Calculated properties

Compound  experiment  Method  Calculated widest gap near the Fermi level [eV]  Calculated gap between filled and empty levels [eV]
hexagonal gallium phosphide  GaP (P63mc): band gap 2.19 eV (nanostructure, film, 10 K, photoluminescence excitation)  DD-RSH-CAM  2.235  2.235